DFT results

PET-OMat-S (machine-learned potential) gives Pt substituting for Au (site 2 of 2) in KAuCl₄ (No. 14) (substitution level 1/4) a substitution energy of 0.27 eV.
r2SCAN meta-GGA gives IrCu5 (C2/m) a V/N of 12.1 Å3/atom.
DFT (PBEsol) predicts that the (100) LaNiZnSi surface (No. 65) (10.4 Å slab) has a WF of 3.28 eV.
HSE06 hybrid DFT predicts that the (100) BiTaTe₄ surface (No. 31) (7.7 Å slab) has an E_vac − E_CBM of 4.17 eV.
PBE+D3(BJ) predicts that the (101̄1) CaCd₂Sb₂ surface (No. 164) (7.1 Å slab) has an ionization potential of 4.49 eV.
DFT (PBE) gives In substituting for Sn in KSn₂Cl₅ (No. 140) (x_In = 25%) a net magnetic moment of the simulation cell (spin only) of 1 Bohr magnetons and a maximum local spin moment of 0.261 Bohr magnetons.
HSE06@PBE predicts that the (100) surface of Ta2O5 (Pmmn) (5.8 Å film) has an ionization potential of 7.30 eV.
Experimentally, the (110) surface of ZnTe (F-43m) has a surface energy of 0.56 J/m² ((110) face, fracture energy, fracture experiments). WC gives the (110) zincblende ZnTe surface (8.7 Å slab) (remark: doubtful: it includes the strain energy of another functional's geometry) an E_surf of 0.40 J m-2.
PET-OMat-S (machine-learned potential) gives InBP₂ (No. 156) a heat of formation of 0.15 eV/atom.
DFT (PBE) gives the (100) KO₃Cl surface (No. 62) (20.7 Å slab) an ionization potential of 6.51 eV.
As measured, undoped HfSiO4 (amorphous) has a band gap of 6.0 eV. PBE+rVV10L predicts that a neutral O vacancy defect (next to 2 Si) in HfSiO₄ (No. 65) (24-atom supercell) has a computed largest Eg near the Fermi energy of 1.917 eV and a computed energy gap between occupied and unoccupied states of 0.263 eV.
r2SCAN meta-GGA predicts that the (001) surface of Pb3Se2Te (Immm) (13.2 Å film) has an ionization potential of 4.79 eV.
r2SCAN meta-GGA predicts that neutral H at an interstitial site in TaNb₂Al₉ (No. 71) (36-atom supercell) has a maximum change in position of a host atom of 0.067 Å.
r2SCAN meta-GGA predicts that a neutral Ru vacancy defect in B2 RuAl (No. 221) (32-atom supercell) has a near-Fermi-level density of states (DOS, window half-width ≈ 0.4 eV) of 0.642 states/eV per atom.
DFT (PBEsol) gives a film with its surfaces parallel to the (100) planes of ZrO₂ (ca. 9 Å thick, outermost zirconium exchanged for tin) a mean nearest-neighbour (NN) spacing of 2.082 Å, a thickness between the outermost atoms of 7.377 Å and a distance from a substituted site to the nearest host atom in the film of 2.033 Å.
HSE06@PBE predicts that a nanosheet of Si₄H has a computed minimum direct band gap of 2.379 eV.
As measured, undoped CdSnO3 (Pnma) has a band gap of 3.0 eV (powder). DFT (PBE) gives Bi substituting for Sn in CdSnO3 (R32) (1 in 6) a computed largest Eg near the Fermi energy of 0.234 eV and a computed energy gap between occupied and unoccupied states of 0.000 eV.
r2SCAN meta-GGA gives NiCu2 (Immm) a V/N of 11.0 Å3/atom.
r2SCAN meta-GGA gives the (110) Ru₂PtNi₂Al₅ surface (No. 123) (8.5 Å slab) an E_surf of 1.83 J m-2.
DFT (PBEsol) gives Ti₂CO (No. 166) a heat of formation of -1.87 eV/atom.
PBE0@PBE gives a nanosheet of BiSbTe₃ (No. 160) (2 monolayers) a computed energy band gap of 1.14 eV.
DFT (PBEsol) predicts that a (001) film of AuSn4 (about 10 Å thick) has a near-Fermi-level density of states (DOS, window half-width ≈ 0.2 eV) of 0.458 states/eV per atom.
DFT (PBEsol) gives Mg₃Cd₅Hg₂S₂Se₈ (No. 6) a directionally averaged hole effective mass (harmonic mean) of 0.174 m0 and a ΔH_mix relative to Cd₄HgSSe₄ (R3m) and Mg₄HgSSe₄ (R3m) of 4.941 meV per atom.
SCAN gives Ge₅C₃ (No. 215) a maximum zone-centre phonon frequency ω_max of the modelled cell of 611.9 cm⁻¹.
When HfN (Fm-3m) is measured, the work function is 3.7 eV. DFT (PBE) predicts that the (001) rocksalt HfN surface (6.8 Å slab) has a WF of 2.13 eV.
PET-OMat-S (machine-learned potential) gives the (010) Fe₃Pd surface (No. 65) (8.4 Å slab) an E_surf of 1.78 J m-2.
SCAN gives the (100) HfTiN₂ surface (No. 129) (6.3 Å slab) a WF of 3.51 eV.
DFT (PBE) gives a neutral Pd vacancy defect in K₂PdH₄ (No. 139) (35-atom supercell) (remark: doubtful: the average over energy may be far from the value at the Fermi level itself, and can even change the other way) a near-Fermi-level density of states (DOS, window half-width ≈ 0.4 eV) of 0.196 states/eV per atom.
r2SCAN meta-GGA gives Ga₅AlP₅As (No. 1) a V/N of 20.9 Å3/atom.
revTPSS gives MnFeS₂O₈ (No. 12) (remark: doubtful: it includes the strain energy of another functional's geometry) a heat of formation of -1.31 eV/atom.
vdW-DF gives a neutral S vacancy defect (site 1 of 4) in NbWS₄ (No. 160) (24-atom supercell) a near-Fermi-level density of states (DOS, window half-width ≈ 0.4 eV) of 0.419 states/eV per atom.
mBJ predicts that C substituting for N in wurtzite AlN (No. 186) (substitution level 1/18) has a net magnetic moment of the simulation cell (spin only) of 1 Bohr magnetons and a maximum local spin moment of 0.336 Bohr magnetons.